compound; symmetry; theory; elastic constant C33 [GPa]; elastic constant C44 [GPa]; elastic constant C66 [GPa]; experimental value
rutile SnO2; No. 136; B3LYP; 426; 96.2; 194; C33 449.6 GPa (cassiterite (rutile structure), 298 K), C44 103.1 GPa (single crystal, 300 K), C66 207.4 GPa (single crystal)
rock-salt BaO; -; optB86b-vdW; 136; 33.9; 33.9; C44 34 GPa (NaCl structure)
cubic RbBH4; No. 216; HSE06+D3; 40.3; 5.4; 5.4; -
rock-salt KBr; -; LDA; 50.3; 5.1; 5.1; C44 5.07 GPa (NaCl structure, single crystal, 298 K, adiabatic, ultrasonic)
tetragonal TbB4; No. 127; HSE06+D3; 487; 132; 151; -
cubic Sr(NO3)2; No. 205; HSEsol; 47.2; 18.4; 18.4; C44 14.6 GPa (single crystal, 293 K, ultrasonic)
B1 YS; -; BEEF-vdW; 227; 21.5; 21.5; C44 30 GPa
monazite NdPO4; -; AM05; 174; 54.1; 52.8; -
epsilon-FeSi; No. 198; vdW-DF-cx; 408; 162; 162; C44 125.2 GPa (single crystal, 300 K)
Mn7SiO12; I41/acd; r²SCANh; 330; 81.7; 56.0; -
bcc Nb; -; revTPSS; 258; 23.2; 23.2; C44 29.4 GPa (single crystal, 77 K, ultrasonic pulse-echo)
cubic BaF2; -; BLYP; 83.9; 22.4; 22.4; C44 25.4 GPa (CaF2 type, single crystal, 298 K)